Cu2Mg2Ba3As4 (P-3m1, #164), -1% uniaxial strain along [11-20] by PBEsol => volume per atom 25.0 Å^3/atom
HfY2N2S2 (I4/mmm, #139) by MACE-MPA-0 (machine-learned potential) => volume per atom 17.1 Å^3/atom
Zn3Au5 (P4/mmm, #123), at 5 GPa by PBEsol => volume per atom 15.4 Å^3/atom
AlAu2Pd3 (Cmmm, #65) by PBEsol => volume per atom 15.2 Å^3/atom
GaPtZr4 (I422, #97) by PBEsol => volume per atom 19.6 Å^3/atom
Co7Zr (Fm-3m, #225) by PET-OMat-S (machine-learned potential) => volume per atom 12.0 Å^3/atom
HfTiCSi (R3m) by PBEsol => volume per atom 14.0 Å^3/atom
CrV2Si6 (C222, #21), +3% biaxial strain in the (100) plane by PBEsol => volume per atom 12.8 Å^3/atom
FeRb2F5 (P4/mmm, #123), +1.5% uniaxial strain along [001] by PBEsol => volume per atom 19.0 Å^3/atom; vs observed: unstrained FeRb2F5 (Pnma): volume = 16.48 Å³/atom (diffraction)
Al3Ga5N4As4 (R3m, #160) by PET-OMAD-S (machine-learned potential) => volume per atom 16.4 Å^3/atom
Ti2Si (Cmcm, #63) by r2SCAN => volume per atom 15.3 Å^3/atom
Ruddlesden-Popper Sr2SnO4 (I4/mmm) by LAK => volume per atom 15.1 Å^3/atom
Al2NiB2 (P4/mbm, #127) by optB86b-vdW => volume per atom 9.8 Å^3/atom
ordered Zr0.5Ti1.5Si (Fmm2, #42) by PET-OMat-S (machine-learned potential) => volume per atom 16.6 Å^3/atom
ordered Mg0.5Hg0.5S (P3m1, #156) by SCAN+rVV10 => volume per atom 23.9 Å^3/atom
Mo2FeB2 (molybdenum iron boride) (P4/mbm, #127), +2.4% biaxial strain in the (110) plane by SevenNet-l3i5 (machine-learned potential) => volume per atom 10.8 Å^3/atom; vs observed: unstrained Mo2FeB2 (P4/mbm): volume = 10.60 Å³/atom (diffraction)
Mn3N (P6322), -1.6% biaxial strain in the (10-10) plane by SevenNet-l3i5 (machine-learned potential) => volume per atom 10.3 Å^3/atom
Ti4Mg3CaN8 (P1, #1) by PBEsol => volume per atom 12.7 Å^3/atom
AlLa4SiNO8 (P21/c, #14) by MACE-MPA-0 (machine-learned potential) => volume per atom 15.8 Å^3/atom
SrO (strontium monoxide) (P63/mmc, #194) by HSE06 => volume per atom 20.3 Å^3/atom; vs observed: SrO (Fm-3m): volume = 17.19 Å³/atom (298 K, diffraction)
Ta3NaRb2O9 (P-3m1, #164) by r2SCAN => volume per atom 12.9 Å^3/atom
alpha-rhombohedral elemental boron by r2SCAN => volume per atom 7.2 Å^3/atom; vs observed: volume = 7.32 Å³/atom (diffraction)
Sb3S3O (P63/m, #176) by r2SCAN => volume per atom 24.4 Å^3/atom
BiTe (Fm-3m), -0.75% biaxial strain in the (001) plane by WC => volume per atom 32.3 Å^3/atom; vs observed: unstrained BiTe (Fm-3m): volume = 33.85 Å³/atom (diffraction)
Ga5Mn2 (P4/mbm, #127) by PET-OMat-S (machine-learned potential) => volume per atom 14.9 Å^3/atom; vs observed: volume = 15.19 Å³/atom (293 K, diffraction)
C2H9N11O8 (C2/c), at 1.5 GPa by rVV10 => volume per atom 8.7 Å^3/atom; vs observed: C2H9N11O8 (C2/c) at ambient pressure: volume = 9.18 Å³/atom (100 K, diffraction)
Cu3Au-type Ir3Ti, at 4 GPa by WC => volume per atom 14.0 Å^3/atom; vs observed: Ir3Ti (Pm-3m) at ambient pressure: volume = 14.36 Å³/atom (diffraction)
27H-SiC (P3m1), +0.5% uniaxial strain along [11-20] by EDIP (force field) => volume per atom 10.4 Å^3/atom; vs observed: unstrained SiC (R3m): volume = 10.36 Å³/atom (diffraction)
Cd2Mg2Sr (I4/mmm, #139) by HSE06 => volume per atom 28.0 Å^3/atom
TiAl2BaO6 (P21/c, #14), at 2.5 GPa by r2SCAN => volume per atom 12.3 Å^3/atom
CuPdV2 (P4/mmm, #123) by PET-OMat-S (machine-learned potential) => volume per atom 13.4 Å^3/atom
Mn2MgSSe2 (Imm2, #44) by r2SCAN (remark: not the ground state) => volume per atom 24.7 Å^3/atom